Simulation summary

## B1 LiF
LDA results
average volume per atom: 7.5 Å3/atom
expt.: volume 8.17 Å³/atom (diffraction)

## AlGa5N3Sb3 (R3)
PBE results
average volume per atom: 20.3 Å3/atom

## InPS4 (I-4)
optB88-vdW results
average volume per atom: 24.5 Å3/atom
expt.: volume 23.87 Å³/atom (diffraction)

## SnSiGe8C2 (Cm), biaxial ε∥ = +0.8%, (010) plane
PBEsol results
average volume per atom: 19.8 Å3/atom

## B4C2Ge (R3m), at 3 GPa
r2SCAN results
average volume per atom: 8.4 Å3/atom

## rock-salt TiC (Fm-3m)
MACE-MPA-0 (machine-learned potential) results
average volume per atom: 10.2 Å3/atom
expt.: volume 10.13 Å³/atom (diffraction)

## Mn3La2Si2 (P21/c)
PBE results
average volume per atom: 20.3 Å3/atom

## NiCoMo2Si2 (R-3m), uniaxially strained by -0.75% along [11-20]
PBEsol results
average volume per atom: 14.2 Å3/atom

## Ca3Zr2SnO9 (P4/mmm), at 3 GPa
PET-OMat-S (machine-learned potential) results
average volume per atom: 13.7 Å3/atom

## TiGe (F-43m)
LDA results
average volume per atom: 23.2 Å3/atom

## NiAs-type FeTe
PBEsol results
average volume per atom: 18.4 Å3/atom
expt.: volume 17.67 Å³/atom (diffraction)

## cubic CrN
PBE results
remark: not the ground state
average volume per atom: 8.9 Å3/atom
expt.: volume 8.92 Å³/atom (diffraction)